Calculated properties

Formula, Symmetry, System, Method, Remark, Volume per atom [Å³ per atom], expt.
CoCuSi2, Pmc21, -, MACE-MPA-0 (machine-learned potential), -, 12.3, -
W6AlSiC4, P-6m2, -, PBEsol, -, 12.1, -
RuIrO4, P-421m, under biaxial strain of -1.5% in the (110) plane, PBEsol, -, 10.2, -
AlB3N4, P-4m2, +3% biaxial strain in the (110) plane, SCAN, -, 7.2, -
CoNi2Cu4, Imm2, under uniaxial strain of +2.25% in the [010] direction, PBE, -, 11.6, -
Ta3Cr3N4, P4mm, -, PBEsol, doubtful, 10.4, -
BaPd2Sb2, P4/mmm, under biaxial strain of -1% in the (001) plane, r2SCAN, -, 25.7, -
TiCoNi2Al2, Amm2, -, EAM (force field), doubtful: it relaxed to a cell whose proportions differ from the given one's by over 8%, 13.6, -
Pb2HfNbO6, P4/mmm, -, PBE, -, 14.0, -
Zr4HfC2N3, I4/mmm, -, SevenNet-0 (machine-learned potential), -, 12.5, -
Ru4Ge3Si, R3, +2% biaxial strain in the (0001) plane, PBE, -, 14.7, -
PdSeS, P21/c, under biaxial strain of -1.6% in the (010) plane, PBEsol, -, 20.3, -
cubic ZrO2, -, -, PET-OMat-S (machine-learned potential), -, 11.2, volume = 10.99 Å³/atom (diffraction)
In2GaP3, P3m1, -, GFN1-xTB (tight binding), -, 24.9, -
Hf3CrC2N2, P4mm, -, PBE, -, 11.6, -
KIn2CAs, P4mm, -, PET-OMat-S (machine-learned potential), -, 27.2, -